Calculated properties

When tetragonal CoIn$_2$Sc$_3$ (P4/mmm, No. 123) (at 15 GPa) is calculated with MACE-MPA-0 (machine-learned potential), the volume per atom is 17.6 Å³/atom.
When orthorhombic In$_2$Ir (Fddd, No. 70) (+3% biaxial strain in the (001) plane) is calculated with DFT-HSE06, the density of states within about 0.4 eV of the Fermi energy is 0.441 states/eV per atom, the energy relative to the unstrained structure is 24.52 meV atom⁻¹ and the direction-averaged in-plane stress σ$_{ip}$ (positive for tension) is 6.130 GPa.
We ran r2SCAN+rVV10 on trigonal Cu$_2$IrNi$_3$ (P$\bar{3}$m1, No. 164) and found that its volume per atom is 11.4 Å³/atom.
When tetragonal Ga$_3$Mn$_2$Ni (P4/mmm, No. 123) is calculated with MACE-MPA-0 (machine-learned potential), the minimum optical phonon frequency ω$_{min}$ at the Γ point (imaginary modes negative) is 86.34 cm^-1.
When LiNbIrAl (F-43m) is calculated with HISS, the calculated minimum vertical band gap is 1.890 eV and the harmonic mean of the directional hole effective masses is 0.273 m₀.
When tetragonal As$_2$Ba$_3$OZn (P4/mmm, No. 123) (at 2 GPa) is calculated with DFT-HSE06, the energy at which optical absorption first reaches 10 per micrometre is 2.269 eV, the reflectivity at 589 nm is 23.03 %, the real part of the complex refractive index at 589 nm is 2.790, the extinction coefficient at 589 nm is 0.369, the real part of the complex refractive index at 193 nm is 1.790 and the extinction coefficient at 193 nm is 1.532.
When tetragonal Al$_3$Co$_2$ (I4/mmm, No. 139) (at 3 GPa) is calculated with PET-OMat-S (machine-learned potential), the volume per atom is 12.2 Å³/atom.
We ran HSE06+D3(BJ) on CBr2OS (P21/c) (on the lattice of CCl2OS) and found that its calculated band-gap energy is 3.73 eV.
We ran DFT-HSE06 on TaW7 (C2/m) (-1.6% uniaxial strain along [100]) and found that its density of states within about 0.2 eV of the Fermi energy is 0.263 states/eV per atom, its energy relative to the unstrained structure is 4.894 meV atom⁻¹ and its axial stress under uniaxial loading (tensile positive) is -6.625 GPa.
We ran DFT-PBEsol on triclinic AgO$_6$V$_2$ (P$\bar{1}$, No. 2) (at 2 GPa) and found that its maximum first-shell bond length around oxygen is 2.036 Å and its volumetric strain is -15.74 %.
When trigonal Se$_2$Sn$_3$Te (P$\bar{3}$m1, No. 164) (started as P3m1) is calculated with RPA@r2SCAN, the enthalpy of formation is -0.36 eV/atom.
When SrMn2Te3 (P-3m1) is calculated with DFT-HSE06 (remark: not the ground state), the volume per atom is 29.1 Å³/atom.
We ran optPBE-vdW on tetragonal Ca$_2$CuFeO$_3$Se (P4/nmm, No. 129) and found that its density of states within about 0.4 eV of the Fermi energy is 0.402 states/eV per atom, its near-E$_F$ spin polarization is -59.80 % and its largest local spin magnetic moment μ$_{spin}$ is 3.348 Bohr magnetons. In the lab, Ca2CuFeO3Se (P-42m) shows an ordered moment of 4.02 μB (for Fe, 8 K, neutron powder diffraction).
When tetragonal CaTaNO2 (I4/mcm) is calculated with DFT-r2SCAN, the unit-cell edge length a is 5.469 Å, the unit-cell edge length c is 8.162 Å, the density ρ is 7.265 g/cm³ and the average nearest-neighbor distance is 2.108 Å.
We ran DFT-r2SCAN on rhombohedral CSi$_5$Sn$_4$ (R3m, No. 160) (+1% biaxial strain in the (11-20) plane) and found that its density of states within about 0.2 eV of the Fermi energy is 0.065 states/eV per atom, its energy relative to the unstrained structure is 2.331 meV atom⁻¹ and its direction-averaged in-plane stress σ$_{ip}$ (positive for tension) is 1.590 GPa.
We ran r2SCAN+rVV10 on Ti3HfSSe7 (Cm) and found that its volume per atom is 22.5 Å³/atom.